DFT results

Formula & Symmetry & Method & Volume per atom [Å³ per atom] & expt. \\
\hline
MgScGaO4 & R3m & MACE-MPA-0 (machine-learned potential) & 12 & - \\
Mg8S3O5 & C2 & MACE-MPA-0 (machine-learned potential) & 16 & - \\
Hf7TiC5 & Cm & r2SCAN & 15 & - \\
MgZnScAl3O8 & R3m & PBEsol & 10 & - \\
Si3Ge & P-4m2 & MACE-MPA-0 (machine-learned potential) & 21 & - \\
Li3Cl2Br & I4/mmm & LDA & 17 & - \\
calcite (CaCO3) & - & PBEsol & 12 & volume 12.27 Å³/atom (diffraction) \\
YInAl2O6 & R32 & SevenNet-l3i5 (machine-learned potential) & 10 & - \\